Computed values

PBE+U gives K2B4MnO9 (C2) an average volume per atom of 13.5 Å^3/atom.
GFN1-xTB (tight binding) gives PdCu7 (No. 25) an average volume per atom of 14.0 Å^3/atom.
PET-OMat-S (machine-learned potential) gives infinite-layer CaCoO2 (No. 123) (-1% [100] uniaxial strain) an average volume per atom of 12.3 Å^3/atom.
RPBE predicts that γ-AlH3 has an average volume per atom of 10.0 Å^3/atom. As measured, AlH3 (Pnnm) has a volume of 9.52 Å³/atom (293 K, diffraction).
LDA gives GeSi2O6 (C222) (-0.5% biaxial strain in the (001) plane) an average volume per atom of 14.3 Å^3/atom.
PBEsol predicts that A15 Mo3Ir (biaxial ε∥ = +1.5%, (110) plane) has an average volume per atom of 15.3 Å^3/atom.
PBEsol predicts that K2CdHgCl6 (No. 123) (pressure: 4.5 GPa) has an average volume per atom of 25.4 Å^3/atom.
MACE-MPA-0 (machine-learned potential) predicts that CaNiSi2O6 (No. 15) (+1% [001] uniaxial strain) has an average volume per atom of 11.4 Å^3/atom. Experiment gives unstrained CaNiSi2O6 (C2/c) a volume of 10.88 Å³/atom (diffraction).
MACE-MPA-0 (machine-learned potential) gives Co2ZnC (No. 225) an average volume per atom of 10.0 Å^3/atom.
SevenNet-0 (machine-learned potential) predicts that α-Si3N4 (biaxial ε∥ = -2.25%, (0001) plane) has an average volume per atom of 10.4 Å^3/atom. Experiment gives unstrained Si3N4 (P31c) a volume of 10.49 Å³/atom (diffraction).
LDA predicts that Ni3Sb (No. 221) has an average volume per atom of 12.2 Å^3/atom. When Ni3Sb (Pmmn) is measured, the volume is 13.02 Å³/atom (diffraction).
LDA gives PbHfO3 (No. 99) an average volume per atom of 13.7 Å^3/atom. In experiments on PbHfO3 (Pbam), the volume is 14.10 Å³/atom (100 K, diffraction).
LDA gives rock-salt ScAs an average volume per atom of 19.3 Å^3/atom. As measured, it has a volume of 20.39 Å³/atom (diffraction).
PBEsol gives NbWCN (No. 51) (biaxial ε∥ = -4.5%, (001) plane) an average volume per atom of 9.7 Å^3/atom.
PBE gives AuCuP (No. 129) an average volume per atom of 16.4 Å^3/atom.
PBEsol gives post-perovskite CaRhO3 an average volume per atom of 11.0 Å^3/atom.
PBEsol predicts that TaTi3Si3Ge (Pm) has an average volume per atom of 14.9 Å^3/atom.
r2SCAN+D3(BJ)-ATM predicts that Cs2SnI6 (Fm-3m) (+1% biaxial strain in the (110) plane) has an average volume per atom of 45.2 Å^3/atom. In the lab, unstrained Cs2SnI6 (Fm-3m) shows a volume of 43.67 Å³/atom (293 K, diffraction).
MACE-MPA-0 (machine-learned potential) predicts that Mg4TiSiO8 (No. 216) has an average volume per atom of 10.3 Å^3/atom.
LDA gives Zr2Se3S (Cm) an average volume per atom of 22.8 Å^3/atom.
PBE predicts that AgScTe2 (No. 115) (pressure: 1 GPa) has an average volume per atom of 33.7 Å^3/atom.
GFN1-xTB (tight binding) gives ordered AlP0.5As0.5 (No. 160) (biaxial ε∥ = +3%, (0001) plane) an average volume per atom of 22.4 Å^3/atom.
r2SCAN predicts that beta-Fe2PO5 (No. 141) (-0.5% [110] uniaxial strain) has an average volume per atom of 11.1 Å^3/atom. As measured, unstrained Fe2PO5 (I41/amd) has a volume of 11.08 Å³/atom (293 K, diffraction).
r2SCAN gives GeSi2 (No. 44) (biaxial ε∥ = +0.8%, (001) plane) an average volume per atom of 21.1 Å^3/atom.
MACE-MPA-0 (machine-learned potential) gives Sr3HfTiO7 (No. 107) (+0.75% [001] uniaxial strain) an average volume per atom of 14.2 Å^3/atom.
SevenNet-l3i5 (machine-learned potential) gives Na4MnN2S (No. 123) (pressure: 3 GPa) an average volume per atom of 14.7 Å^3/atom.
MACE-MPA-0 (machine-learned potential) gives Fe5Pt (P-3m1) an average volume per atom of 12.8 Å^3/atom.
CHGNet 0.3.0 (machine-learned potential) gives WMoS3O (No. 74) an average volume per atom of 17.6 Å^3/atom.
PET-OMat-S (machine-learned potential) gives Na2Mn2AsSb (No. 99) (remark: doubtful: it relaxed to a cell whose proportions differ from the given one's by over 8%) an average volume per atom of 20.3 Å^3/atom.
PBEsol predicts that IrPtCoAl3 (P4mm) (+0.8% uniaxial strain along [100]) has an average volume per atom of 13.1 Å^3/atom.
SevenNet-l3i5 (machine-learned potential) predicts that In2GaAlO6 (No. 187) has an average volume per atom of 11.6 Å^3/atom.
rev-vdW-DF2 gives TaMoS2Se2 (No. 187) an average volume per atom of 20.0 Å^3/atom.